DFT results

| crystal | symmetry | case | theory | remark | result | observed |
|---|---|---|---|---|---|---|
| CoTeS$_2$ | R$\bar{3}$m, No. 166 | - | PBEsol | - | average DOS within approximately ±0.4 eV of the Fermi level 0.472 states/eV per atom | - |
| corundum-type titanium(III) oxide | - | Ti-site Sn, 1 of 16 replaced | EV93 | doubtful: the average over energy may be far from the value at the Fermi level itself, and can even change the other way | average DOS within approximately ±0.4 eV of the Fermi level 0.501 states/eV per atom | - |
| Co5NiAg2 | Cm | - | HSE03 | - | average DOS within approximately ±0.4 eV of the Fermi level 0.359 states/eV per atom; DOS spin polarization near E$_F$ -42.29 %; largest local magnetic moment (spin contribution) 2.152 Bohr magnetons | - |
| TaMo$_7$ | R$\bar{3}$m, No. 166 | Mo-site W (site 2 of 4), 1 of 28 replaced | r2SCAN | - | average DOS within approximately ±0.4 eV of the Fermi level 0.487 states/eV per atom | - |
| Mg$_2$La$_3$In$_4$ | C2/m, No. 12 | - | PBEsol | - | average DOS within approximately ±0.4 eV of the Fermi level 0.716 states/eV per atom | - |
| Zr$_5$TaSb$_2$ | C2/c, No. 15 | Sb-site As, 1 of 8 replaced | BEEF-vdW | - | average DOS within approximately ±0.4 eV of the Fermi level 0.850 states/eV per atom | - |
| Y$_2$AuIn$_8$ | P4/mmm, No. 123 | neutral In vacancy defect (site 1 of 3), calculated in a cell of 33 atoms | PBEsol | - | average DOS within approximately ±0.4 eV of the Fermi level 0.403 states/eV per atom | - |
| NiAs-type PtSn | P63/mmc | Si substituting for Sn, 1 in 24 | vdW-DF2 | - | average DOS within approximately ±0.4 eV of the Fermi level 0.457 states/eV per atom | - |
| 1T-TiSe2 | P-3m1 | Hf substituting for Ti, 25% Hf | HLE17 | - | average DOS within approximately ±0.4 eV of the Fermi level 0.302 states/eV per atom | - |
| Ca$_2$PdCuP$_2$ | P$\bar{6}$m2, No. 187 | - | AM05 | doubtful | average DOS within approximately ±0.4 eV of the Fermi level 0.276 states/eV per atom | - |
| layered perovskite distrontium ruthenate | I4/mmm, No. 139 | - | vdW-DF3-opt1 | - | average DOS within approximately ±0.4 eV of the Fermi level 0.470 states/eV per atom | - |
| BaAgO2 | P4/mmm | neutral Ag vacancy, 32-atom cell | mBEEF | - | average DOS within approximately ±0.4 eV of the Fermi level 0.316 states/eV per atom | - |
| Sr$_3$FeN$_3$ | P6$_3$/m, No. 176 | neutral Li interstitial, calculated in a cell of 28 atoms | SOGGA | - | average DOS within approximately ±0.4 eV of the Fermi level 0.412 states/eV per atom; total spin moment m$_s$ of the cell 0.005 Bohr magnetons; largest local magnetic moment (spin contribution) 1.910 Bohr magnetons | - |
| Zr2PdNi3In2 | P-4m2 | - | N12 | - | average DOS within approximately ±0.4 eV of the Fermi level 0.710 states/eV per atom | - |
| Sr$_3$MgCu$_3$ | P2$_1$/m, No. 11 | neutral Sr vacancy defect (6-fold site), calculated in a cell of 28 atoms | SG4 | - | average DOS within approximately ±0.4 eV of the Fermi level 0.575 states/eV per atom | - |
| Sc6N5 | C2/m | neutral N vacancy (site 2 of 3), 33-atom cell | HSE06 | - | average DOS within approximately ±0.4 eV of the Fermi level 0.220 states/eV per atom | - |
| ScAg$_2$Zn | P4mm, No. 99 | - | PBEsol | - | average DOS within approximately ±0.4 eV of the Fermi level 0.618 states/eV per atom | - |
| RbMnAs | P4/nmm | - | PBEsol | doubtful: this method may have relaxed the cell to another structure than the given one | average DOS within approximately ±0.4 eV of the Fermi level 0.437 states/eV per atom; largest local magnetic moment (spin contribution) 3.252 Bohr magnetons | ordered moment = 4.05 μB (powder, for Mn, 10.6 K, neutron diffraction) |
| Sc3AsSeS | Imm2 | - | r2SCAN+rVV10 | - | average DOS within approximately ±0.4 eV of the Fermi level 0.453 states/eV per atom | - |
| YZnIn2 | P4/mmm | neutral Y-on-In antisite, 32-atom cell | EV93 | - | average DOS within approximately ±0.4 eV of the Fermi level 0.432 states/eV per atom | - |
| NbMn$_4$In | F$\bar{4}$3m, No. 216 | neutral In-on-Nb antisite, calculated in a cell of 24 atoms | PBEsol | - | average DOS within approximately ±0.4 eV of the Fermi level 1.207 states/eV per atom; DOS spin polarization near E$_F$ 32.44 %; total spin moment m$_s$ of the cell 13.22 Bohr magnetons; largest local magnetic moment (spin contribution) 0.905 Bohr magnetons | - |
| Au$_2$AgIn$_2$Sn | P$\bar{4}$m2, No. 115 | neutral In-on-Ag antisite, calculated in a cell of 24 atoms | r2SCAN+SOC | doubtful | average DOS within approximately ±0.4 eV of the Fermi level 0.318 states/eV per atom | - |
| rutile-type iridium oxide | - | Ir-site Sr, 1 of 8 replaced | PBEsol | - | average DOS within approximately ±0.4 eV of the Fermi level 0.550 states/eV per atom | - |
| Mg7Au | Fm-3m | - | BEEF-vdW | doubtful | average DOS within approximately ±0.4 eV of the Fermi level 0.485 states/eV per atom | - |
| VRh$_6$Ga | P4/mmm, No. 123 | neutral Rh vacancy defect (next to 2 Ga, 8 Rh and 2 V), calculated in a cell of 32 atoms | r2SCAN | - | average DOS within approximately ±0.4 eV of the Fermi level 0.880 states/eV per atom | - |
| VTaCSi | P$\bar{3}$m1, No. 164 | C-site O (next to 6 V), 1 of 8 replaced | HSE06 | - | average DOS within approximately ±0.4 eV of the Fermi level 0.312 states/eV per atom | - |
| Ir$_5$Sn$_7$ | I4mm, No. 107 | Ir-site Co (9-fold site), 1 of 15 replaced | HSE06 | - | average DOS within approximately ±0.4 eV of the Fermi level 0.280 states/eV per atom | - |
| CaY$_2$Al$_9$ | R$\bar{3}$m, No. 166 | - | HSE06 | - | average DOS within approximately ±0.4 eV of the Fermi level 0.373 states/eV per atom | - |
| TiAgAl5 | Cm | - | HSEsol | - | average DOS within approximately ±0.4 eV of the Fermi level 0.342 states/eV per atom | - |
| Ti$_8$Ag$_4$Al$_{19}$Fe | I4/mmm, No. 139 | - | HSE06 | - | average DOS within approximately ±0.4 eV of the Fermi level 0.317 states/eV per atom; DOS spin polarization near E$_F$ 2.60 %; largest local magnetic moment (spin contribution) 2.931 Bohr magnetons | - |
| Zr$_2$PdGe$_2$ | C2/m, No. 12 | - | HISS | - | average DOS within approximately ±0.4 eV of the Fermi level 0.354 states/eV per atom | - |
| Sr2Ag3In6 | P31m | neutral Sr vacancy, 33-atom cell | HSE06 | - | average DOS within approximately ±0.4 eV of the Fermi level 0.358 states/eV per atom | - |